HSE06+D3 run on kotoite (Mg3B2O6) finished: calculated band-gap energy = 7.5 eV
HSE06+D3 run on CrSrO4 [#14] finished: calculated band-gap energy = 4.4 eV [measured: band gap 2.44 eV (powder, UV-visible diffuse reflectance)]
CAM-B3LYP run on In2Ba2Se5 [#61], geometry: r2SCAN-rVV10 finished: calculated band-gap energy = 4.9 eV
LC-ωPBE run on zinc-blende CuI, geometry: r2SCAN-rVV10 finished: calculated band-gap energy = 7.4 eV [measured: band gap 2.95 eV]